Simulation summary

Formula & Space group & System & Theory & Remark & Result & experiment \\
\hline
Ge$_{2}$MnZr & P4/nmm & manganese-site zinc (ZnMn), 1 in every 8 substituted & PBEsol & - & density of states N(E) averaged over approximately E$_{F}$ ± 0.4 eV 0.500 states/eV per atom; spin polarisation near the Fermi level 7.73 %; M$_{tot}$ per cell 13.69 Bohr magnetons; largest on-site spin moment 2.227 Bohr magnetons & - \\
CCo$_{2}$MnSc & P4/mmm & - & HSE12 & - & density of states N(E) averaged over approximately E$_{F}$ ± 0.4 eV 0.135 states/eV per atom; spin polarisation near the Fermi level 32.10 %; largest on-site spin moment 3.225 Bohr magnetons & - \\
Al$_{2}$Np & Fd$\bar{3}$m & neutral antisite neptunium on the aluminum sublattice (NpAl), supercell size: 24 atoms & PBEsol & - & avg. 1NN radial relaxation around the defect (+ outward, − inward) 0.149 Å; largest displacement of a host atom 0.440 Å & - \\
lithium peroxide & P4$_{2}$/mnm & neutral interstitial hydrogen atom (H$_{\mathrm{i}}$), supercell size: 32 atoms & PBEsol0 & - & computed widest band gap in the vicinity of the Fermi level 4.549 eV; computed gap between the highest occupied and lowest unoccupied levels 0.593 eV; largest on-site spin moment 0.279 Bohr magnetons & undoped LiO (P63/mmc): optical gap 3.0 eV (powder, 295 K, UV/Vis diffuse reflectance) \\
Cu$_{7}$GaSi$_{2}$ & I4/mmm & - & BEEF-vdW & doubtful: it includes the strain energy of another functional's geometry & heat of formation 0.03 eV/atom & - \\
V3GaC & Cmcm, no. 63 & - & PBEsol & - & density of states N(E) averaged over approximately E$_{F}$ ± 0.2 eV 0.609 states/eV per atom; VRH shear modulus G 96.35 GPa; VRH-averaged elastic modulus E 248.6 GPa; VRH Poisson's ratio 0.290; longitudinal wave speed c$_{L}$ in a polycrystal 7.026 km s⁻¹; aggregate shear-wave velocity V$_{S}$ 3.821 km s⁻¹ & - \\
AlMoV$_{6}$ & Pm$\bar{3}$ & aluminum-site germanium (Ge$_{\mathrm{Al}}$), 1 in every 4 substituted & r²SCAN & - & unit cell dimension a 4.792 Å; average nearest-neighbor distance at the 12-coordinate dopant site 2.669 Å; ΔV/V (per-atom volumes) -0.277 % & - \\
FrPbSb & C2/m & Te substituting for Sb, 1 in 12 & HSE06 & - & density of states N(E) averaged over approximately E$_{F}$ ± 0.4 eV 0.131 states/eV per atom & - \\
AlB2-type TiB2 & P6/mmm & - & BLYP & - & density of states N(E) averaged over approximately E$_{F}$ ± 0.2 eV 0.145 states/eV per atom & - \\
Ir$_{5}$Ta$_{4}$ & I4/mmm & iridium-site silver (AgIr) (next to 6 Ir and 6 Ta), 1 in every 15 substituted & r2SCAN+rVV10 & - & density of states N(E) averaged over approximately E$_{F}$ ± 0.4 eV 0.640 states/eV per atom & - \\
Cd$_{3}$Ga$_{2}$GeO$_{8}$ & Cm & neutral oxygen vacancy (VO) (site 2 of 8), vs. pure elements, 28 atoms/cell & HSE06 & doubtful: it includes the strain energy of another functional's geometry & ΔE$_{f}$ 3.06 eV & - \\
O$_{4}$TaTi (001) surface & P2/c & slab thickness = 10.0 Å & optB88-vdW & - & density of states N(E) averaged over approximately E$_{F}$ ± 0.2 eV 0.522 states/eV per atom; spin polarisation near the Fermi level 56.96 %; largest on-site spin moment 0.734 Bohr magnetons & - \\